Computed values

| Formula | Symmetry | Case | Theory | Remark | Result | experimental value |
|---|---|---|---|---|---|---|
| Y₄SiAs₂Se | I4̄m2, tetragonal | Sb incorporated on the As sublattice (Sb_As) (site 2 of 2), 1 in 8 | r²SCAN | - | density of states N(E) averaged over approximately EF ± 0.4 eV 0.157 states/eV per atom | - |
| ordered Hf₃In₀.₅Al₀.₅ | P4/mmm, tetragonal | Pb incorporated on the Al sublattice (Pb_Al), 1 in 4 | r²SCAN | - | density of states N(E) averaged over approximately EF ± 0.4 eV 0.821 states/eV per atom | - |
| yttrium orthoaluminate | - | (010)-oriented slab, about 11 Å thick (on the ordered crystal's own axes), with S for the outermost O | HISS | - | theoretical Eg (direct) 3.616 eV | - |
| TiNiCu₂(010) surface | P2₁/m, monoclinic | 3.8 Å film | DFT-LDA | doubtful: it includes the strain energy of another functional's geometry | surface formation energy 2.2 J m-2 | - |
| columbite-type tin dioxide | - | - | HSE | - | cell length a 4.726 Å; length of lattice vector b 5.743 Å; c lattice constant 5.232 Å; D_calc 7.050 g/cm^3; mean nearest-neighbour distance 2.032 Å; Sn–neighbour distance averaged over the 6 closest atoms 2.066 Å | a = 4.714, b = 5.727, c = 5.214 Å (powder, X-ray diffraction, on the paper's own axes); SnO2 (tetragonal, P42/mnm): density 6950 kg/m³ (293 K) |
| Ca₂MgPd₂ | Immm, orthorhombic | - | GGA-PBEsol | - | theoretical band gap Eg 0.0 eV | - |
| Ca2Pt2GaSn3 | Cm | - | PET-MAD-S 1.6 (machine-learned potential) | without LO-TO splitting | top zone-centre optical mode 192 cm^-1 | - |
| RbAgS₃ | - | (001)-oriented slab, about 10 Å thick (on the ordered crystal's own axes) | sX-LDA | - | CBM depth below vacuum 3.2 eV | - |